DFT results

PET-OMAD-S (machine-learned potential) gives Ni6BSi2 in P-62m ((10-10)-plane biaxial strain: +0.8%) an average volume per atom of 10 Å³ per atom. In the lab, unstrained Ni6BSi2 (P-62m) shows a volume of 10.38 Å³/atom (diffraction).

PET-MAD-S 1.6 (machine-learned potential) gives CsSnBr2I in Amm2 (+2% uniaxial strain along [001]) an E(ε) − E(0) of 1.228 meV atom⁻¹ and an axial stress under uniaxial loading (tensile positive) of 0.465 GPa.

vdW-DF-C09 predicts that Ru2CoNi2Si10 in R3m has an average volume per atom of 14 Å³ per atom.

PBE+U predicts that TlCuMnO2 in Pnma has a ΔHf of -0.9 eV per atom.